First-principles data

crystal; space group; system; method; calculated direct gap Eg,dir [eV]; expt.
rhombohedral magnesium lead fluoride MgPbF6; R-3; with the lattice vectors of CdPbF6; DD-RSH-CAM; 9.293; -
Sc2TaNbO8; P2; -; r²SCAN+D3(BJ); 4.185; -
monoclinic Ca3MgPNI2; Pm; -; TM; 1.793; -
rhombohedral ordered Zn0.8Hg0.2S; R3m; -; GW (G₀W₀@r²SCAN); 1.931; -
antimonselite (Sb2Se3); -; -3% isotropic strain within the (010) plane; GW (G₀W₀@HSE06); 1.377; unstrained Sb2Se3 (Pnma): smallest direct gap = 1.22 eV
monoclinic K4HClBr2; P2/m; -; M06-SX; 5.209; -
orthorhombic CdSiP2; Pna21; -; TASK; 2.439; CdSiP2 (chalcopyrite, I-42d): smallest direct gap = 2.65 eV (293 K, thermoreflectance)
alpha-SnSe; Pnma; +4.5% shear strain between [010] and [100]; HSE06 hybrid DFT; 1.341; unstrained SnSe (orthorhombic layered Pmcn, Pnma): smallest direct gap = 1.05 eV (300 K, polarised white-light reflection/transmission)
rhombohedral ordered Mg0.5Zn0.5S; R-3m; -; evGW0@PBEsol; 3.857; -
tetragonal Ba2Sr2P2O; I4/mmm; +1% isotropic strain within the (001) plane; mTASK; 2.133; -
monoclinic potassium magnesium copper sulfide KMgCuS2; P2/c; [001], [010] shear strain component = +3%; vdW-DF-C09; 2.571; -
monoclinic ordered Cs0.75Rb1.25S; Pm; -; r2SCAN meta-GGA; 2.493; -
Ba2SnPbO6; C2/m; +2% uniaxial strain along [100]; DD-r²SCANH; 1.781; -
InAlGa2TeSe3; Cm; -0.8% biaxial strain in the (100) plane; B1WC; 1.604; -
rhombohedral AlB4N5; R3m; pressurized to 5 GPa; LAK; 5.049; -
cubic potassium sodium antimonide KNa2Sb; Fm-3m; -; HSE06@PBE; 1.448; band gap = 1.0 eV (cubic, AlCu2Mn type, p-type)
monoclinic Mg3CdSSeTe2; Cm; pressurized to 1 GPa; r2SCAN meta-GGA; 2.107; -
orthorhombic Mg2Cd3S4Se; Imm2; with the lattice vectors of Mg2Zn3S4Se; DD-r²SCANH; 3.831; -
Sc3InN4; Pm-3m; -; GW (G₀W₀@HSE06); 1.659; -
rhombohedral SiP; R-3m; -; LAK; 2.554; SiP (Cmc21): band gap = 1.71 eV
monoclinic ZrTe2S6; C2/m; -; PBE0+SOC; 1.954; -
NiAs-type MgSe; P63/mmc; +3% biaxial strain in the (0001) plane, other dimensions held; DFT-LDA; 1.708; unstrained MgSe (zinc blende, F-43m): band gap = 4.05 eV (300 K)
tetragonal NaH2N; P-421m; -; rMGGAC; 3.472; -
monoclinic gallium aluminum sulfide GaAlS3; Cc; -; HSE06 hybrid DFT; 3.363; -